Calculated properties

1. MnO in P42/mmc: DFT-PBEsol (remark: not the ground state) density of states within about 0.2 eV of the Fermi level 0.532 states/eV per atom, mean Fermi velocity 2.623 10⁵ m/s, spin polarisation near the Fermi level -21.97 %, largest spin moment on one atom 3.123 μB; vs expt.: MnO (rock-salt, Fm-3m): ordered moment = 4.7 μB (for Mn)
2. cubic ordered V3Ge0.5Si0.5 in Pm-3: DFT-PBE density of states within about 0.2 eV of the Fermi level 1.433 states/eV per atom
3. Y2TaNbO8 in C2, +1% biaxial strain in the (001) plane: DFT-PBEsol longest distance from Y to its first shell of neighbours 2.450 Å, strain normal to the (001) plane -0.858 %
4. CrWN2 in P-6m2, -1.5% biaxial strain in the (0001) plane, other dimensions held: r2SCAN+rVV10 density of states within about 0.2 eV of the Fermi level 0.645 states/eV per atom, mean Fermi velocity 2.347 10⁵ m/s, spin polarisation near the Fermi level 80.98 %, largest spin moment on one atom 1.600 μB
5. B1 YP: DFT (LDA) (remark: without LO-TO splitting) top optical phonon 264 cm-1
6. rhombohedral BiInSb2Te6 in R3m, P = 1 GPa: PBE+D3(BJ) change in volume -2.377 %
7. orthorhombic YScAl2N4 in Pmmm: HSE03 calculated smallest direct gap 1.670 eV
8. trigonal LaGdO3 in P3m1, (0001) biaxial strain, ε = -1%: DFT-PBE volume 15 Å³/atom
9. A15 Nb3Sn in Pm-3n: DFT-PBEsol volume 18 Å³/atom; vs expt.: volume = 18.64 Å³/atom (diffraction)
10. Cd2SSe in P3m1: PET-OMAD-S+D3(BJ) (machine-learned potential) volume 26 Å³/atom
11. trigonal Zr2N2S in P-3m1, (11-20) biaxial strain, ε = +2.4%: DFT-r2SCAN volume 15 Å³/atom; vs expt.: unstrained Zr2N2S (P-3m1): volume = 14.43 Å³/atom (diffraction)
12. cubic ZrO2 in Fm-3m, P = 3 GPa: DFT-PBE volume 11 Å³/atom; vs expt.: ZrO2 (Fm-3m) at ambient pressure: volume = 11.34 Å³/atom (diffraction)
13. hexagonal Cs2S in P63/mmc: PW91 volume 39 Å³/atom; vs expt.: Cs2S (Pnma): volume = 39.93 Å³/atom (diffraction)
14. WS2 in P63/mmc, -1% uniaxial strain along [11-20]: PET-OMAD-S+D3(BJ) (machine-learned potential) energy relative to the unstrained cell 1.305 meV/atom, uniaxial stress, positive in tension -2.528 GPa
15. trigonal W2MoCrN4 in P-3m1, +0.75% uniaxial deformation along [11-20]: DFT (LDA) (remark: doubtful) density of states within about 0.2 eV of the Fermi level 0.447 states/eV per atom, energy relative to the unstrained cell 0.952 meV/atom, uniaxial stress, positive in tension 4.394 GPa
16. monoclinic TaNbC in P2/m, (001) biaxial strain, ε = -0.5%: DFT-PBEsol lattice constant a 4.908 Å, lattice constant b 3.087 Å, lattice constant c 5.392 Å, density 11.62 g/cm³, mean distance to the nearest neighbour 2.173 Å, shortest distance from C to its first shell of neighbours 2.173 Å
17. Sc2NbSbO8 in Cm: MACE-MPA-0 (machine-learned potential) energy of formation -2.8 eV/atom
18. Pb2TiTaO6 in P4/mmm: DFT-PBEsol energy of formation -2.3 eV/atom
19. monoclinic ordered In0.75Ga0.25Sb0.25As0.75 in Pm: DFT (LDA) volume 28 Å³/atom
20. monoclinic Ge5HfN8 in Pm: DFT-PBE volume 14 Å³/atom
21. Pb2BiTaO6 in I4/m: DFT-PBE mean electron mass 0.41 m_e
22. InGaMgO4 in R3m: DFT-PBEsol volume 12 Å³/atom
23. hexagonal CoSi2 in P6/mmm: DFT-r2SCAN net moment 0.5 μB/atom
24. tetragonal Hf4NbN5 in I4/mmm: DFT-PBE (remark: doubtful) density of states within about 0.2 eV of the Fermi level 0.340 states/eV per atom